With Stillinger-Weber (force field), we obtain for Hg5Se4Te (Imm2) a bulk elastic modulus of 49 GPa.
As measured, Ru (P63/mmc) has a bulk modulus of 320.8 GPa (298 K, isothermal). With r²SCAN, we obtain for Ru (Fm-3m) a bulk elastic modulus of 333 GPa.
Calculations on AlB2N2P (P3m1) with PBEsol yield a bulk elastic modulus of 213 GPa.
Calculations on ScGaN2 (P4/mmm) with r²SCAN yield a bulk elastic modulus of 214 GPa.
With PBEsol, we obtain for CuPt-ordered Ga2PAs (R3m) a bulk elastic modulus of 77 GPa.
With rVV10, we obtain for cubic Li3Bi (Fm-3m) a bulk elastic modulus of 28 GPa.
Calculations on InGa3Sb4 (P-43m) with PET-OMAD-S (machine-learned potential) yield a bulk elastic modulus of 48 GPa.
With MACE-MPA-0 (machine-learned potential), we obtain for Ag2HgO2 (I4/mmm) a bulk elastic modulus of 73 GPa.
With PET-OMat-S (machine-learned potential), we obtain for TaRhCo2 (P4/mmm) a bulk elastic modulus of 240 GPa.
Calculations on YAlN2 (P4/mmm) with SCAN yield a bulk elastic modulus of 184 GPa.
With PBEsol, we obtain for LaBiAl2O6 (Fm-3m) a bulk elastic modulus of 206 GPa.
In the lab, Ge2SeTe (alloy, R3m) at ambient pressure shows a bulk modulus of 43 GPa (synchrotron powder XRD in a diamond anvil cell). With PET-OMat-S (machine-learned potential), we obtain for Ge2SeTe (P4/mmm) (under an applied pressure of 1.5 GPa) a bulk elastic modulus of 55 GPa.
With PBEsol, we obtain for In2GaSb3 (P3m1) a bulk elastic modulus of 45 GPa.
With PET-MAD-S 1.6 (machine-learned potential), we obtain for Hf2Mo3C5 (R-3m) a bulk elastic modulus of 270 GPa.
With MACE-MPA-0 (machine-learned potential), we obtain for MgCdZn2O4 (Pm) a bulk elastic modulus of 98 GPa.
In the lab, Mg (phase not stated) shows a bulk modulus of 36.5 GPa (120 K). With EAM (force field), we obtain for Mg (Im-3m) a bulk elastic modulus of 57 GPa.
In the lab, SrTiO3 (Pm-3m) shows a bulk modulus of 174 GPa (cubic perovskite, adiabatic). With PW91, we obtain for tausonite (SrTiO3) a bulk elastic modulus of 172 GPa.
When YB6 (Pm-3m) is measured, the bulk modulus is 165.9 GPa (cubic CaB6-type, 300 K, synchrotron X-ray diffraction in diamond anvil cell). Calculations on YB6 (Pm-3m) with r2SCAN+rVV10 yield a bulk elastic modulus of 181 GPa.
Calculations on CuGaSSe (Aem2) with PET-OMAD-S (machine-learned potential) yield a bulk elastic modulus of 72 GPa.
Calculations on LaTi2TaO8 (I-4m2) with MACE-MPA-0 (machine-learned potential) yield a bulk elastic modulus of 173 GPa.
With BLYP, we obtain for Si7C3 (R3m) a bulk elastic modulus of 103 GPa.
With PET-MAD-S 1.6+D3(BJ) (machine-learned potential), we obtain for In3PAsSb (Imm2) a bulk elastic modulus of 56 GPa.
Calculations on In4GaAlAs6 (P3m1) with PBEsol yield a bulk elastic modulus of 59 GPa.
With PBE, we obtain for Mg3CdZn2Te6 (P3m1) a bulk elastic modulus of 37 GPa.
Experimentally, WO3 (P21/c) has a bulk modulus of 27 GPa. Calculations on tetragonal WO3 (P4/nmm) with PBE yield a bulk elastic modulus of 164 GPa.
Calculations on MoV2 (Fd-3m) with PET-OMAD-S (machine-learned potential) yield a bulk elastic modulus of 213 GPa.
Calculations on cubic perovskite RbZnF3 with PBEsol yield a bulk elastic modulus of 79 GPa.
Calculations on Fe5Co2 (Fmmm) with EAM (force field) yield a bulk elastic modulus of 179 GPa.
Calculations on GeHgTe2 (R-3m) with PET-MAD-S 1.6 (machine-learned potential) yield a bulk elastic modulus of 49 GPa.
Experimentally, NbP (I41md) has a bulk modulus of 207 GPa (synchrotron XRD in a diamond anvil cell). Calculations on NbP (Fm-3m) with PET-OMat-S (machine-learned potential) yield a bulk elastic modulus of 184 GPa.
Calculations on PtZnSb2 (P-3m1) with SevenNet-0 (machine-learned potential) yield a bulk elastic modulus of 67 GPa.
Calculations on WS3 (P6/mmm) with PBEsol yield a bulk elastic modulus of 78 GPa.